formula  symmetry  system  method  result  experimental value
ordered Mg<sub>0.5</sub>Zn<sub>0.5</sub>S<sub>0.5</sub>Se<sub>0.5</sub>  #186  -  HSE06  calculated smallest direct gap 3.106 eV  -
lithium magnesium nitride  #216  (110) facet, 7.0 Å film  GW (G0W0 from r2SCAN)  calculated smallest direct gap 2.898 eV  bulk LiMgN (alloy, Fm-3m): band gap = 3.3 eV
Li3Ba2NbN4  C2/c  (001) surface, 14.3 Å film  HISS+SOC  calculated smallest direct gap 2.672 eV  -
PtCs<sub>2</sub>H<sub>4</sub>  #136  (100) facet, 12.2 Å film  HSE12s  calculated smallest direct gap 3.965 eV  -
ordered Ga<sub>0.8</sub>Al<sub>0.2</sub>P<sub>0.8</sub>As<sub>0.2</sub>  #119  (100) facet, 5.8 Å film  HSE06  calculated smallest direct gap 1.313 eV  -
MgHN  Ama2  -  HISS  calculated smallest direct gap 4.794 eV  -
BiSb<sub>3</sub>S<sub>2</sub>Te<sub>4</sub>  #6  2D slab, 2 layers  HSE06+D3  calculated smallest direct gap 0.845 eV  -
InScS<sub>2</sub>  #194  (11-20) facet, 5.5 Å film  r2SCAN  calculated smallest direct gap 1.273 eV  -
HgFr<sub>2</sub>F<sub>2</sub>Cl<sub>2</sub>  #139  -  HISS  calculated smallest direct gap 5.458 eV; hole mass (harmonic mean over directions) 1.698 m_e  -
ordered In<sub>1.5</sub>Al<sub>0.5</sub>NAs  #8  (010) facet, 5.5 Å film  HSE06  calculated smallest direct gap 1.156 eV  -
GaMoO4F  P4/nmm  -  HSEsol  calculated smallest direct gap 4.516 eV  -
ScSe<sub>2</sub>  #2  2D slab, 3 layers  HISS+SOC  calculated smallest direct gap 2.982 eV; hole mass (harmonic mean over directions) 1.238 m_e  -